{"compound": "orthorhombic Sr₂ZnS₃", "space_group": "No. 62", "method": "PET-MAD-S 1.6+D3(BJ) (machine-learned potential)", "volume [Å³/atom]": 23.2}
{"compound": "3R-molybdenum(IV) selenide", "space_group": "No. 160", "system": "2D slab, N = 2 layers", "method": "HSE06@PBE", "remark": "doubtful", "IP [eV]": 5.14}
{"compound": "TiSi4C5", "space_group": "R3m", "method": "HSEsol", "calculated widest DOS gap near the Fermi level E_F [eV]": 1.574, "calculated energy of the lowest unoccupied state relative to the highest occupied state [eV]": 1.574}
{"compound": "cubic NaI (sodium iodide)", "space_group": "No. 225", "measured": "formation enthalpy -287.9 kJ/mol (298 K, thermochemical table)", "method": "PET-OMat-S (machine-learned potential)", "formation energy from the elements [eV per atom]": -1.38}
{"compound": "rhombohedral Ta₄NbC₅", "space_group": "No. 166", "method": "GGA-PBEsol", "unit-cell parameter a [Å]": 3.143, "length of lattice vector c [Å]": 38.49}
{"compound": "trigonal HfZrTiN₃", "space_group": "No. 156", "method": "SevenNet-0 (machine-learned potential)", "remark": "without LO-TO splitting", "ω_max(Γ) [cm⁻¹]": 541}
{"compound": "rhombohedral SnSi₄C₃Ge₂(112̄0) slab", "space_group": "No. 160", "system": "7.0 Å thick", "method": "GGA-PBEsol", "electronic density of states near the Fermi level (within about 0.2 eV) [states/eV per atom]": 0.211}
{"compound": "cubic ZrGeSi₄N₈", "space_group": "No. 216", "method": "GGA-PBE", "ε_∞ (isotropic average)": 6.554, "directionally averaged long-wavelength refractive index": 2.560, "birefringence (n_e − n_o)": 0.000}
{"compound": "trigonal Al₂NP(112̄0) slab", "space_group": "No. 156", "system": "3.5 Å thick", "method": "HSE06+D3(BJ)", "IP [eV]": 6.38}
{"compound": "trigonal TaNbW₂C₄", "space_group": "No. 156", "system": "neutral W vacancy (site 1 of 2), 32-atom supercell, elemental reference states", "method": "GGA-PBEsol", "formation energy E_f [eV]": 1.72}
{"compound": "Sr2HfSnO6", "space_group": "I4/m", "method": "GGA-PBEsol", "wavenumber of the lowest-lying optical phonon at the Brillouin zone centre (negative if imaginary) [cm⁻¹]": -75.08}
{"compound": "galena (lead monosulfide)", "space_group": "No. 225", "measured": "volume 25.91 Å³/atom (150 K, diffraction)", "method": "LDA", "volume [Å³/atom]": 24.8}